Computed values

Crystal & Space group & Case & measured & Method & Atomic volume [A^3/atom] \\
\hline
ScCuSTe & Pmm2 & -1% axial strain in the [001] direction & - & r2SCAN & 22 \\
hexagonal H2CdO2 & - & - & H2CdO2 (Cm): volume 9.85 Å³/atom (diffraction) & MACE-MPA-0+D3(BJ) (machine-learned potential) & 10 \\
RhCo2 & C2/m & - & - & MACE-MPA-0 (machine-learned potential) & 12 \\
hcp cobalt & P63/mmc & - & volume 11.08 Å³/atom (diffraction) & PBE & 11 \\
YSc3InN5 & R3m & +2.4% (0001) biaxial strain & - & SevenNet-0 (machine-learned potential) & 13 \\
NdIr3B2 & P6/mmm & -2.4% axial strain in the [11-20] direction & - & MACE-MPA-0 (machine-learned potential) & 14 \\
BC2N & P2221 & -1% axial strain in the [001] direction & - & LDA & 6 \\
Janus SnSSe & P3m1 & - & - & PET-MAD-S 1.6+D3(BJ) (machine-learned potential) & 24 \\
InGa3As4 & Cc & - & - & GFN1-xTB (tight binding) & 24 \\
CdHgZn2S4 & P3m1 & - & - & SevenNet-l3i5+D3(BJ) (machine-learned potential) & 22 \\
germanium dioxide & I41/amd & - & GeO2 (P42/mnm): volume 9.20 Å³/atom (diffraction) & PBEsol & 10 \\
InGaSeTe & P-6m2 & under 4 GPa & - & optB88-vdW & 28 \\
cubic potassium niobate & - & - & KNbO3 (P4mm): volume 12.98 Å³/atom (diffraction) & PBE & 13 \\
PbSnSTe & P4/mmm & under 2 GPa & - & PET-OMat-S (machine-learned potential) & 29 \\
defect chalcopyrite zinc indium selenide & - & -1% (001) biaxial strain & unstrained ZnIn2Se4 (I-4): volume 26.60 Å³/atom (diffraction) & PBE & 28 \\
InAlTe3 & R-3 & - & - & PET-OMAD-S (machine-learned potential) & 29 \\
potassium tetrachloroplatinate & P4/mmm & - & volume 29.23 Å³/atom (diffraction) & r2SCAN & 29 \\
InCuO & P4322 & under 4.5 GPa & - & MACE-MPA-0 (machine-learned potential) & 16 \\
Cd4Pb2S5Te & P3m1 & - & - & PBE & 30 \\
SiO2 & P6522 & +1.5% uniaxial strain along [0001] & unstrained SiO2 (P3221): volume 12.58 Å³/atom (298 K, diffraction) & PET-MAD-S 1.6 (machine-learned potential) & 18 \\
SnTiC2 & R-3m & under 6 GPa & - & PBEsol & 11 \\
PtAgCuIn & Pmmm & - & - & WC & 16 \\
Na3Fe3NiO8 & R-3m & - & - & PET-OMat-S (machine-learned potential) & 11 \\
Ca2LaFeO6 & R-3 & -3.6% (0001) biaxial strain & - & PBE & 13 \\
Sr3Nb2S7 & C2/m & - & - & PET-MAD-S 1.6 (machine-learned potential) & 24 \\
Ni3Ag3Sn2 & P4mm & at 10 GPa & - & PBE & 15 \\
hafnium(IV) nitride & Fd-3m & - & Hf3N4 (I-43d): volume 10.75 Å³/atom (diffraction) & SCAN & 13 \\
BaSnO2S & P4/mmm & under 3 GPa & - & PBEsol & 17 \\
ordered In0.75Ga0.25P & P-43m & - & - & PET-MAD-S 1.6 (machine-learned potential) & 24 \\
TaSiC2 & P3m1 & -1.5% axial strain in the [11-20] direction & - & LDA & 12 \\
PdCoOS & R3m & -2% (11-20) biaxial strain & - & PBE & 13 \\
W3MoSe6Te2 & P3m1 & +1.5% (0001) biaxial strain & - & MACE-MPA-0+D3(BJ) (machine-learned potential) & 22 \\